CsK$_2$F$_3$ (cesium potassium fluoride) (P$\bar{3}$m1) by r2SCAN+D3(BJ) -> calculated lowest direct bandgap 6.548 eV
Pb2Hg3Te5 (I-4m2), on the lattice of Cd2Hg3Te5 by LDA -> calculated lowest direct bandgap 0.713 eV
TiSnS$_2$Se$_2$ (P3m1), at 4 GPa by r2SCAN (remark: doubtful: the gap is so narrow that the bands may be crossed or inverted) -> calculated lowest direct bandgap 0.280 eV
ScGa$_2$AlN$_4$ (scandium gallium aluminum nitride) (Cmmm), +2% biaxial strain in the (010) plane by GW (G₀W₀@r2SCAN) -> calculated lowest direct bandgap 1.495 eV
LuAt$_3$ (Cmcm), on the lattice of LaAt3 by rVV10 -> calculated lowest direct bandgap 1.150 eV
thionyl chloride (SOCl$_2$) (P2$_1$/m) by r2SCAN+D3(BJ)-ATM -> calculated lowest direct bandgap 3.886 eV
HgMg$_2$STe$_2$ (Imm2) by evGW0@r2SCAN -> calculated lowest direct bandgap 2.196 eV
CsClF$_6$ (R$\bar{3}$m), +2% uniaxial strain along [11-20], other dimensions held by r2SCAN+rVV10 -> calculated lowest direct bandgap 3.592 eV
MgZn$_3$O$_4$ (magnesium zinc oxide) (P$\bar{4}$3m), at 2 GPa by GLLB-SC -> calculated lowest direct bandgap 3.284 eV [measured: MgZn3O4 (alloy, P63mc): band gap = 3.83 eV (film, optical absorption)]
tribarium diantimonide (Ba$_3$Sb$_2$) (P$\bar{3}$m1) by rev-vdW-DF2 -> calculated lowest direct bandgap 0.625 eV
inverse spinel magnesium indium oxide (Imma) by HLE17 -> calculated lowest direct bandgap 2.298 eV
HgCd$_2$SeTe$_2$ (Imm2) by HISS+SOC -> calculated lowest direct bandgap 0.885 eV
Al$_2$In$_2$PAs$_3$ (P3m1), -2.4% biaxial strain in the (10-10) plane by HSE06 -> calculated lowest direct bandgap 1.619 eV, energy relative to the unstrained structure 12.81 meV/atom, average in-plane stress (σ$_{xx}$ + σ$_{yy}$)/2 (tensile > 0) -3.494 GPa
NaPt$_2$Se$_3$ (sodium platinum selenide) (R$\bar{3}$m) by evGW0@r2SCAN -> calculated lowest direct bandgap 1.575 eV
rubidium dichloroiodide (RbICl$_2$) (P6$_3$/mmc) by HSE06 -> calculated lowest direct bandgap 3.404 eV, harmonic average of the effective mass of holes over crystal directions 2.208 m0
Mg$_2$H$_2$O$_3$ (P$\bar{3}$m1), -2% uniaxial strain along [11-20] by rVV10 -> calculated lowest direct bandgap 3.666 eV
Ga2Te3 (I41md), on the lattice of In2Te3 by LDA -> calculated lowest direct bandgap 1.017 eV
Ca$_2$PF (Pmmn) by MS1 -> calculated lowest direct bandgap 1.662 eV
CGe$_2$Si$_5$ (I$\bar{4}$2m), +0.75% shear strain between [110] and [001] by HISS -> calculated lowest direct bandgap 1.177 eV, energy relative to the unstrained structure 0.328 meV/atom, shear stress 0.807 GPa
SnSi$_3$Ge$_4$ (R3m) by GFN1-xTB (tight binding) (remark: doubtful: the gap is so narrow that the bands may be crossed or inverted) -> calculated lowest direct bandgap 0.627 eV
GaIn$_4$AsSb$_4$ (Imm2), at 6 GPa by r2SCAN -> calculated lowest direct bandgap 0.365 eV
NaCuC$_2$ (sodium copper carbide) (P4/mmm), -1% biaxial strain in the (110) plane by MGGAC -> calculated lowest direct bandgap 1.126 eV
Li$_2$InGaO$_4$ (lithium indium gallium oxide) (I$\bar{4}$), at 6 GPa by r2SCAN -> calculated lowest direct bandgap 2.941 eV
Pb$_3$Ta$_2$O$_8$ (lead tantalum oxide) (R$\bar{3}$m) by HSE06 -> calculated lowest direct bandgap 4.317 eV
rock-salt magnesium selenide (Fm$\bar{3}$m), at 3 GPa by PBE0 -> calculated lowest direct bandgap 4.538 eV [measured: MgSe (zincblende, F-43m) at ambient pressure: band gap = 4.0 eV]
YInGaAlAs4 (Pm) by HSE06 -> calculated lowest direct bandgap 1.351 eV, harmonic average of the effective mass of holes over crystal directions 0.761 m0
silver aluminum sulfide (AgAlS$_2$) (P3m1) by HSE06 -> calculated lowest direct bandgap 2.943 eV [measured: AgAlS2 (chalcopyrite, I-42d): band gap = 3.13 eV]
AlIn$_4$PAs$_4$ (R3m), -2% uniaxial strain along [11-20] by PBEsol (remark: doubtful: the gap is so narrow that the bands may be crossed or inverted) -> calculated lowest direct bandgap 0.024 eV
CaInP (calcium indium phosphide) (P3m1) by HSE06 -> calculated lowest direct bandgap 1.517 eV
BaSr$_2$CaTe$_4$ (barium strontium calcium telluride) (P2/m), +1% biaxial strain in the (100) plane, other dimensions held by HISS -> calculated lowest direct bandgap 2.680 eV
GaYCO (R$\bar{3}$m) by DD-RSH-CAM -> calculated lowest direct bandgap 2.718 eV
NaSrInF$_6$ (sodium strontium indium fluoride) (P312), at 7.5 GPa by optB88-vdW -> calculated lowest direct bandgap 5.503 eV